Simulation summary

Crystal & Space group & Case & experimental value & Theory & Remark & Result \\
\hline
CaAl$_{2}$Ge$_{2}$O$_{8}$ & P$\bar{3}$ & - & - & r2SCAN & - & volume per atom 14 Å^3/atom \\
L12 TiAl$_{3}$ & Pm$\bar{3}$m & uniaxial strain ε = +1% along [110] & - & revTPSS & - & electronic density of states near the Fermi level (within about 0.2 eV) 0.584 states/eV per atom; Fermi velocity averaged over the Fermi surface 5.195 10⁵ m/s; E$_{strained}$ − E$_{unstrained}$ 0.747 meV/atom; tension-positive uniaxial stress 1.924 GPa \\
SnHgS$_{2}$ & R3m & - & - & WC & doubtful: it includes the strain energy of another functional's geometry & formation energy -0.2 eV per atom \\
RuSF & P3m1 & - & - & rVV10 & - & volume per atom 16 Å^3/atom \\
LaAuGe & P$\bar{6}$m2 & - & - & PBEsol & - & density 9.723 g/cm^3; average nearest-neighbor distance 2.794 Å; lattice parameter a 4.418 Å; unit-cell edge length c 4.127 Å; mean distance d$_{avg}$ of the 12 nearest atoms from the La site 3.281 Å \\
Ag$_{2}$PbO$_{2}$ & C2/c & +1.2% equibiaxial strain in (010) & - & DD-PBE0 & - & computed minimum direct band gap 2.578 eV \\
TaCoSn & F$\bar{4}$3m & cell parameters taken from VCoSn & - & PBEsol+DMFT & - & largest lasting magnetic moment of any d shell in the paramagnetic regime 0.037 μ_B; maximum equal-time d-shell moment 1.356 μ_B \\
V2Al & Cmcm & at 9 GPa & - & HISS & - & computed energy band gap 0.0 eV \\
ZnSiPSb & Cc & -0.75% equibiaxial strain in (001) & - & r2SCAN & doubtful & static k value 14 \\
Ca$_{6}$SnO$_{8}$ & Fm$\bar{3}$m & - & - & WC & - & reciprocal of the direction-averaged inverse hole effective mass 1.063 m0 \\
Nb$_{4}$CuAgAl$_{6}$ & C2/m & - & - & PBEsol & - & volume per atom 16 Å^3/atom \\
BaCaMgTe$_{3}$ & Cmcm & -3% equibiaxial strain in (100) & - & r2SCAN & - & volume per atom 34 Å^3/atom \\
PbSc$_{2}$SnO$_{6}$ & R3 & - & - & PBEsol & - & Debye temperature Θ$_{D}$ from the average sound velocity 426.6 K \\
BaMgSi$_{3}$ & I$\bar{4}$m2 & - & - & OFR2 & - & electronic density of states near the Fermi level (within about 0.2 eV) 0.309 states/eV per atom \\
TiSi2-type TiGe$_{2}$ & - & +2% (100) biaxial strain, out-of-plane dimension fixed & - & LDA & without LO-TO splitting & highest phonon wavenumber at q = 0 (without LO–TO splitting) 291 cm-1 \\
Mg2PN3 & Cmc21 & - & band gap 5.0 eV (powder, diffuse reflectance) & sX-LDA & - & computed energy band gap 4.6 eV \\